Calculated properties

At the r2SCAN+D3(BJ) level, a (001) slab of lead fluoride (PbF2) (space group P41212, tetragonal) (6.0 Å film) shows an ionisation energy of 6.27 eV. According to r2SCAN+D3(BJ), a two-dimensional crystal of gallium sulfide (GaS) (space group R-3m, rhombohedral) (1 layer) has an ionisation energy of 6.53 eV. As measured, GaS (P63/mmc) has an ionisation energy of 6.5 eV. According to PBE, the (110) surface of zinc-blende GaAs (space group F-43m) (12.2 Å film) has an ionisation energy of 4.92 eV. Experiment gives it an ionisation energy of 5.47 eV (single crystal, (110) face, cleaved surface, photoelectric yield spectra). At the PBE level, a two-dimensional crystal of SnMgI5Br (remark: doubtful) shows an ionisation energy of 6.44 eV. According to HSE06, hexagonal-diamond Ge(10-11) (10.7 Å film, hydrogen-capped) has an ionisation energy of 4.78 eV. At the PBE0@PBE level, a two-dimensional crystal of SnSSe (space group P3m1, trigonal) (3 layers) (remark: doubtful) shows an ionisation energy of 7.13 eV. At the r2SCAN+rVV10 level, rocksalt PbS(110) (10.4 Å film) shows an ionisation energy of 4.44 eV. Measurements on PbS (Fm-3m) find an ionisation energy of 5 eV (photoemission threshold). At the HSE06 level, a two-dimensional crystal of brucite-type H2FeO2 (3 layers) shows an ionisation energy of 2.48 eV. At the PBE+D3(BJ) level, a (110) film of InAs (about 11 Å thick, with Sb for the outermost As) shows an ionisation energy of 4.43 eV. According to HSE06@PBE, RbCsSiBrI5(010) (space group Imm2, orthorhombic) (11.9 Å film) has an ionisation energy of 6.12 eV. At the PBEsol level, a (100) slab of silver sulfide (Ag2S) (space group P43212, tetragonal) (4.5 Å film) shows an ionisation energy of 4.94 eV. At the RPBE level, a (110) slab of gallium phosphide (GaP) (3.8 Å film) shows an ionisation energy of 5.61 eV. Measurements on it find an ionisation energy of 6.01 eV ((110) face). At the LDA level, a (11-20) slab of thallium sodium fluoride (TlNaF2) (space group R-3m, rhombohedral) (5.2 Å film) shows an ionisation energy of 4.87 eV. At the LDA level, Si3CGe2(100) (space group I-4m2, tetragonal) (3.6 Å film) shows an ionisation energy of 4.42 eV. At the HSE06@PBE level, alpha-CdSO4(100) (space group Pmn21, orthorhombic) (13.2 Å film) shows an ionisation energy of 8.98 eV. At the PBE0@PBE level, a two-dimensional crystal of 1T-SnSe2 (3 layers) shows an ionisation energy of 6.73 eV. According to HSE06@PBE, B1 YN(001) (14.6 Å film) has an ionisation energy of 3.94 eV. According to PBE+SOC, a (100) slab of matlockite (PbFCl) (space group P4/nmm, tetragonal) (8.1 Å film) has an ionisation energy of 6.93 eV. According to LDA, SnGeN2(010) (space group Ima2, orthorhombic) (11.5 Å film) has an ionisation energy of 4.67 eV. At the RPBE+D3 level, alpha-KBH4(110) (space group F-43m, cubic) (7.1 Å film) shows an ionisation energy of 6.29 eV. At the HSE06 level, PbAs2O6(11-20) (space group P-31m, trigonal) (5.0 Å film) shows an ionisation energy of 7.98 eV. At the SCAN level, a (11-20) slab of indium gallium antimonide (InGaSb2) (space group P3m1, trigonal) (9.1 Å film) shows an ionisation energy of 4.91 eV. At the rev-vdW-DF2 level, a (100) slab of hafnium oxide (HfO2) (space group P42/nmc, tetragonal) (10.8 Å film) shows an ionisation energy of 6.09 eV. At the SCAN level, a (11-20) slab of yttrium aluminum oxide (YAlO3) (space group R-3c, rhombohedral) (10.6 Å film) shows an ionisation energy of 6.77 eV.